crystal; symmetry; system; functional; remark; result; measured
monoclinic Ru2GaP; P21; (110) surface; r2SCAN+rVV10; -; surface energy σ 2.2 J m⁻²; -
cubic Co4Be3Ge; Im-3m; (110) surface, slab: large; r²SCAN; -; "r²SCAN adsorption energy of Cl -1.83 eV; energy of adsorption of OH (r²SCAN meta-GGA) -1.38 eV; r2SCAN adsorption energy of Cl relative to that of OH -0.44 eV"; -
trigonal KNaBaBi3ReO13; P-3; (0001) surface, atoms: as cut; r2SCAN+rVV10; -; "ionization energy (IE) calculated with a semilocal XC functional 9.07 eV; χ (semilocal DFT) 7.28 eV"; -
ScPt5Si; P4/mmm; -; PBEsol; -; E_form -1.0 eV/atom; -
tetragonal Lu4ScN5; I4/m; -; r²SCAN; -; calculated E_gap 0.2 eV; -
rhombohedral LuAlF6; R-3; (10-11) surface; r²SCAN; -; surface energy σ 1.0 J m⁻²; -
CrVN2; P-6m2; -; r²SCAN; -; bulk modulus K 282 GPa; -
cubic FeCo4Al3; Im-3m; double counting: fixed, kelvin: 600; r2SCAN+DMFT at 600 K with a fixed double counting; -; relative DMFT spectral weight of the magnetic ions at the poorer gap edge (taken as 0 for no gap or a gap set by a wide band) 0.00 %; -
rhombohedral In2Ti2Ta2N3; R-3m; -; r²SCAN; -; bulk modulus K 186 GPa; -
tetragonal Pt3GaSb; P4/nmm; -; r²SCAN; -; "D_calc 14.57 g/cm3; decomposition energy (negative if stable) 115 meV atom⁻¹; cohesive energy 4.87 eV/atom; D(EF) 0.23 per eV per atom"; -
monoclinic K2Hf9N12; C2/m; -; r²SCAN; -; E_form -1.7 eV/atom; -
hexagonal AlV3Mo6S18; P63/mmc; -; r²SCAN; the magnetic order is undecided; net magnetization 0.0 μ_B/atom; -
tetragonal Mg9Sb2AsN3; P4/mmm; -; HSE06; -; calculated E_gap 1.7 eV; -
tetragonal Fe8B2Sb; P422; -; r²SCAN; -; volume 12 Å^3/atom; -
orthorhombic LuCoGa; Pnma; -; r²SCAN; -; net magnetization 0.0 μ_B/atom; -
rhombohedral KNaGaAlF6; R3m; -; r²SCAN; -; bulk modulus K 45 GPa; -
orthorhombic La3Cu4Sn4; Immm; -; r²SCAN; -; net magnetization 0.0 μ_B/atom; -
rhombohedral Cs3BC7; R-3m; -; r2SCAN+rVV10; -; net magnetization 0.0 μ_B/atom; -
Zr6Al2N; Fm-3m; (211) surface; r²SCAN; -; surface energy σ 1.8 J m⁻²; -
rhombohedral CaMgAsI; R-3m; magnesium-site lithium; r2SCAN+rVV10, against HSE06's band edges; -; "trap depth of the deepest defect level, relative to the nearest band edge 0.40 eV; acceptor level above the VBM 0.40 eV; classical capture barrier 2.01 eV; acceptor-related photoluminescence band maximum ħω_max 1.74 eV"; -
tetragonal MnFe3BAs2; P42/m; -; r²SCAN; -; "mean specific surface energy of the Wulff polyhedron 0.83 J m⁻²; surface area fraction of the dominant form on the equilibrium crystal shape 72 %; Wulff shape flatness 1; Wulff shape elongation 1.74; sphericity of the Wulff shape 0.83; formation energy of a 5 nm nanoparticle -0.068 eV/atom"; -
tetragonal Sc10MgZr5Ru10Ag9; I4; -; r²SCAN; -; volume 18 Å^3/atom; -
rhombohedral TiTa3Re4; R-3m; -; r²SCAN; -; E_form -0.5 eV/atom; -
orthorhombic Rb2Zn3S4; Ibam; -; DD-r2SCANH with spin-orbit coupling; -; calculated E_gap 4.8 eV; -
CaMgPO3N; Pnma; -; an estimate of Ce³⁺'s light (PBEsol ΔSCF and a learned potential's force constants, scaled to measurement); -; predicted energy of the 5d–4f luminescence of Ce³⁺ 3.28 eV; -
MnNb2O3; P4/mmm; -; PBEsol; -; volume 12 Å^3/atom; -
tetragonal Ir19Al17Si25; I-4m2; -; r²SCAN; -; "shear modulus of elasticity 62 GPa; Young's modulus E 167 GPa"; -
cubic Cd3Sc2Ge3O12; Ia-3d; -; HSE06; -; calculated E_gap 4.2 eV; -
hexagonal PtTl2; P63/mmc; (11-22) surface; r²SCAN; -; surface energy σ 0.2 J m⁻²; -
La4Os12Ir3As49; R3; -; r²SCAN; -; net magnetization 0.0 μ_B/atom; -
M'-yttrium orthotantalate; -; -; r²SCAN; -; E_form -3.6 eV/atom; formation enthalpy = -2067 kJ/mol, or -3.571 eV/atom (M' monoclinic, powder, 298 K, oxide melt solution calorimetry with literature oxide enthalpies)
NaSiB6; Cmce; -; r2SCAN+rVV10; -; calculated E_gap 2.3 eV; -